DFT results

A15 SnV3 by PBEsol -> DOS within ~0.2 eV of EF 1.613 states/eV per atom
LiPt3Sr2As4 (P-4m2) by HSE06 -> lowest optical-branch frequency at the BZ center (negative for an imaginary mode) 50.20 cm-1
La3Ni2 (I4/mmm) by SevenNet-l3i5 (machine-learned potential) (remark: without LO-TO splitting) -> top zone-centre optical mode 108 cm-1
VRh7 (P-6m2) by PBEsol -> elastic modulus C33 538.5 GPa, elastic modulus C44 96.80 GPa, Poisson's ratio (Voigt–Reuss–Hill average) 0.305, speed of sound (longitudinal, polycrystalline) 6.236 km/s, S-wave velocity of the polycrystalline material 3.305 km/s, θD^el 463.1 K
TiAgScSe4 (Imma) by vdW-DF-cx -> computed electronic band gap 0.0 eV
CsCl-type CsBr, (110)-plane biaxial strain: -1.6% by GW (G0W0 from r2SCAN) -> computed electronic band gap 7.0 eV; vs measured: unstrained CsBr (Pm-3m): band gap 7.18 eV
InKP2S7 (C2) by r²SCAN -> volume 26 Å³/atom; vs measured: volume 24.74 Å³/atom (diffraction)
InKCs2H4 (Cm) by HSE06 -> computed electronic band gap 1.7 eV
AlIn2P3 (I4/mmm) by PBEsol -> computed electronic band gap 0.0 eV
ZnHg4Se4Te (Imm2), (001)-plane biaxial strain: -2% by r²SCAN -> a 4.258 angstrom, cell parameter along the b axis 4.284 angstrom, c 31.80 angstrom, mass per unit volume 7.507 g cm⁻³, ⟨dNN⟩ 2.632 angstrom, d_min(Hg–first shell) 2.669 angstrom
Rh2Ir3 (I4/mmm) by PET-OMat-S (machine-learned potential) -> volume 14 Å³/atom
Co6TaTi (Fm-3m) by HSE06 (remark: doubtful: it includes the strain energy of another functional's geometry) -> formation energy 0.2 eV per atom